Calculated properties

SnAgNiPd (I$\bar{4}$m2), at the lattice parameters of PdNiCuSn / rev-vdW-DF2 / calculated band-gap energy: 0.0 eV
α-Ti, [0001]–[11$\bar{2}$0] shear strain: +5.4% / PBEsol+DMFT / calculated band-gap energy: 0.0 eV [experimental value: unstrained Ti (P63/mmc): band gap = 0 eV (a metal, no gap)]
ordered BaIn$_{0.5}$Al$_{1.5}$ (Cm) / PBEsol / calculated band-gap energy: 0.0 eV
ordered In$_{0.75}$Ga$_{0.25}$P$_{0.75}$As$_{0.25}$ (Cm) / HSE06 / calculated band-gap energy: 1.2 eV
RbCN (Pmmn) / LDA / calculated band-gap energy: 5.0 eV
AlN (R3m), +1.6% uniaxial strain along [0001] / vdW-DF-cx / calculated band-gap energy: 3.8 eV [experimental value: unstrained AlN (phase not stated): band gap = 6.2 eV (298 K, second group's measurement, ±0.1 eV, optical absorption)]
ordered Cs$_{0.5}$Rb$_{0.5}$NaSe$_{0.5}$Te$_{0.5}$ (P4mm) / HSE06 / calculated band-gap energy: 2.8 eV
Rh$_2$AlAu$_3$S$_6$ (C2/m) / DSH / calculated band-gap energy: 2.1 eV
Sr2In2O5 (P4/mmm) / DD-PBE0+SOC / calculated band-gap energy: 2.2 eV
TiSrO$_3$ (P2$_1$/m), +3% [001] uniaxial strain, lateral dimensions fixed / HSE06 / calculated band-gap energy: 5.7 eV [experimental value: unstrained TiSrO3 (Pm-3m): band gap = 3.2 eV (298 K)]
ordered Sc$_{0.5}$In$_{0.5}$N (Pmmm) / PBEsol / calculated band-gap energy: 1.1 eV
Mo$_3$CrV$_6$ (Amm2) / MS2 / calculated band-gap energy: 0.0 eV